Computed values

WC-type ReC; DFT-PBE; formation enthalpy: 0.22 eV/atom
tetragonal InNbHf2 (P4/mmm); DFT-PBEsol; ωln: 11.2 meV; London magnetic penetration depth of the defect-free crystal: 57 nm; clean-limit coherence length: 99 nm; relative width of the superconducting gap distribution on the Fermi surface: 42 %; twice the first moment of the Eliashberg function α²F(ω): 130 meV²
tetragonal InSbO4 (I4_1md); DFT-HSE06; net spin moment: 0.00 μB/atom
tetragonal Zn2Au4Ca (I4/mmm); r2SCAN+rVV10, from the Fermi surface; directionally averaged Drude plasma energy: 5.56 eV
rhombohedral P3H12IBr2 (R-3c); r2SCAN+rVV10; formation enthalpy: -0.14 eV/atom
orthorhombic InCa2N (Cmcm); r2SCAN, from the Fermi surface; directionally averaged Drude plasma energy: 2.79 eV
hexagonal Pd5Hf (P-62m); anisotropic Eliashberg theory in PBEsol; superconducting critical temperature Tc (anisotropic Migdal–Eliashberg): 0.0 K
trigonal Mg2SrP2 (P-3m1); DFT-r2SCAN; DOS effective mass of electrons mde: 1.40 mₑ; electron effective mass in the lightest direction: 0.30 mₑ; maximum directional electron effective mass: 1.77 mₑ; vertical energy gap from the conduction band edge to the next band up: 2.43 eV; valence-band DOS effective mass: 1.77 mₑ; mh* along the lightest direction: 0.68 mₑ
rhombohedral TbK2RbCl6 (R3); DFT-r2SCAN; formation enthalpy: -2.44 eV/atom
PbO (P4/nmm); DFT-r2SCAN; mean atomic volume: 21.2 Å³ per atom [experiment: volume = 19.68 Å³/atom (77 K, diffraction)]
D019 Ti3In (P63/mmc); DFT-r2SCAN; formation enthalpy: -0.18 eV/atom
rhombohedral MoNbNaO6 (R3); DFT-r2SCAN; formation enthalpy: -2.42 eV/atom
cubic Sn6ScY (Fm-3m); DFT-r2SCAN; formation enthalpy: -0.30 eV/atom
orthorhombic Ga3RhLa (Cmcm); DFT-r2SCAN; ρ(300 K) for 8 nm × 8 nm wire from r2SCAN: 49.6 uOhm cm
Cd3Si8C8 (P-3m1); DFT-r2SCAN; net spin moment: 0.00 μB/atom
CdGeP2S6 (R3); r2SCAN+D4; wavenumber of the lowest optical phonon at the Γ point: 38 cm^-1; ω_max(Γ) with LO–TO splitting: 593 cm^-1; smallest principal static dielectric constant: 19.03
Mg2PdPt4Zn3 (P4mm); DFT-r2SCAN; D_calc: 12.91 g/cm3; formation energy with respect to competing phases: -2 meV per atom; cohesive energy: 4.21 eV/atom; total DOS at the Fermi energy: 0.21 per eV per atom
orthorhombic Ba3RbAs2H (Imm2); DFT-r2SCAN; mean atomic volume: 32.8 Å³ per atom
tetragonal Ni4YBaP4 (P4/mmm); DFT-r2SCAN; D_calc: 6.02 g/cm3; formation energy with respect to competing phases: 21 meV per atom; cohesive energy: 4.82 eV/atom; total DOS at the Fermi energy: 0.52 per eV per atom
cubic Pt2K2B (Fd-3m); DFT-PBEsol; D_calc: 7.43 g/cm3; total DOS at the Fermi energy: 0.30 per eV per atom
tetragonal Cu6LaP2 (P4/mmm); DFT-r2SCAN; bulk modulus B: 114 GPa
hexagonal CuKP (P-6m2); DFT-PBEsol; resistivity of a square wire of width 8 nm at room temperature: 28.8 uOhm cm
cubic BeMnTi2 (Fm-3m); DFT-r2SCAN; room-temperature resistivity: 27.6 uOhm cm
orthorhombic IrCa4Li3N4 (Pmmm); DFT-r2SCAN; formation enthalpy: -0.76 eV/atom